Q: What does PBE+D3(BJ) give for SnZnS2 (P4mm) (at 2 GPa)?
A: The volume is 21.1 Å³ per atom.

Q: What does DFT-PBE give for byströmite (magnesium antimonate) (+3% biaxial strain in the (001) plane, other dimensions held)?
A: The lowest optical phonon at the zone centre (negative if imaginary) is 102.6 cm⁻¹.

Task: estimate the DFT-PBEsol result for TlSbTi2O6 (Amm2).
Answer: hole mass (harmonic mean over directions) 0.585 m_e

Task: estimate the DFT-PBE result for BeCdSi2P4 (I-4) (at 8 GPa).
Answer: volume 17.7 Å³ per atom

Q: What does rSCAN give for rock-salt tantalum monocarbide (Fm$\bar{3}$m, cubic)?
A: The density of states within about 0.2 eV of the Fermi level is 0.302 states/eV per atom and the mean Fermi velocity is 9.995 10⁵ m/s.

Q: What does mBJ give for monoclinic GaAgSSe (Cc, monoclinic)?
A: The mean electron mass is 0.21 electron masses.

Q: What does rev-vdW-DF2 give for HfMoSe2Te2 (P2/m, No. 10)?
A: The density is 7.785 g/cm³, the mean distance to the nearest neighbour is 2.660 Å, the lattice constant a is 6.203 Å, the lattice constant b is 3.584 Å, the lattice constant c is 6.600 Å and the β of the conventional cell is 91.98 °.

Q: What does DFT (LDA) give for wurtzite aluminium arsenide (P6$_{3}$mc, hexagonal)?
A: The bulk modulus is 75 GPa.
In experiments on AlAs (F-43m), the bulk modulus is 74 GPa (X-ray diffraction in a diamond anvil cell).

Task: estimate the DFT-PBE result for orthorhombic TaZrSi$_{2}$ (Pmc2$_{1}$, orthorhombic).
Answer: energy of formation -0.65 eV per atom

Q: What does rev-vdW-DF2 give for Sn2SSe (Amm2)?
A: The hole mass (harmonic mean over directions) is 0.095 m_e.

Q: What does DFT (LDA) give for alpha-tin(II) diphosphate (-1.5% biaxial strain in the (001) plane)?
A: The volume is 14.0 Å³ per atom.
Measurements on unstrained Sn2P2O7 (P-1) find a volume of 15.19 Å³/atom (293 K, diffraction).

Task: estimate the vdW-DF-cx result for WVO4 (P21/c) (spins ferromagnetic).
Answer: net moment 0.15 μB per atom

Task: estimate the DFT-PBE result for PbSnBi2 (P3m1) (+1.5% biaxial strain in the (0001) plane).
Answer: density of states within about 0.2 eV of the Fermi level 0.292 states/eV per atom, energy relative to the unstrained cell 1.335 meV/atom and mean in-plane stress, positive in tension 0.419 GPa

Q: What does PET-OMAD-S (machine-learned potential) give for hexagonal CuAl$_{5}$Ir (P$\bar{6}$m2, hexagonal) (+4.5% biaxial strain in the (0001) plane)?
A: The energy relative to the unstrained cell is 21.70 meV/atom and the mean in-plane stress, positive in tension is 4.838 GPa.

Task: estimate the DFT-PBE result for an atomically thin sheet of germanium monoselenide.
Answer: hole mass (harmonic mean over directions) 0.212 m_e

Q: What does GFN1-xTB (tight binding) give for rhombohedral TiSi$_{5}$C$_{6}$ (R3, rhombohedral)?
A: The hole mass (harmonic mean over directions) is 3.497 m_e.

Q: What does rev-vdW-DF2 give for BaO4VZn (I4mm) (at a pressure of 5 GPa)?
A: The density of states within about 0.2 eV of the Fermi level is 0.374 states/eV per atom.

Q: What does DFT-PBEsol give for Tl2ClI (Amm2) (remark: without LO-TO splitting)?
A: The top optical phonon is 111 cm⁻¹.

Task: estimate the DFT-PBE result for AgAs2 (I4/mcm).
Answer: lowest optical phonon at the zone centre (negative if imaginary) -73.00 cm⁻¹

Q: What does PET-MAD-S 1.6 (machine-learned potential) give for SiO2 (P6222)?
A: The volume is 13.7 Å³ per atom.
Measurements on SiO2 (P6222) find a volume of 13.23 Å³/atom (diffraction).

Q: What does DFT (r2SCAN) give for hexagonal diamond elemental silicon?
A: The elastic constant C33 is 226.9 GPa, the elastic constant C44 is 53.71 GPa, the Poisson's ratio (Hill average) is 0.216, the Vickers hardness (empirical estimate) is 10.26 GPa, the longitudinal speed of sound in a polycrystal is 9.004 km/s and the transverse speed of sound in a polycrystal is 5.420 km/s.
Measurements on Si (Fd-3m) find a Poisson's ratio of 0.223, a longitudinal speed of sound of 9 km/s (293 K) and a transverse speed of sound of 5.41 km/s. Measurements on Si (cubic, Fd-3m) find a Knoop hardness of 1150 kgf/mm² (298 K).

Task: estimate the DFT-PBEsol result for Sr3HfZrO7 (I4mm).
Answer: calculated band gap 3.27 eV

Task: estimate the vdW-DF-cx result for cubic Ir$_{3}$Nb (Pm$\bar{3}$m, cubic).
Answer: bulk modulus 351 GPa

Q: What does PBE0@PBE give for baddeleyite-type TaNO (-3.6% uniaxial strain along [001], other dimensions held)?
A: The calculated smallest direct gap is 3.958 eV.
In experiments on unstrained TaNO (P21/c), the smallest direct gap is 2.67 eV (powder, optical).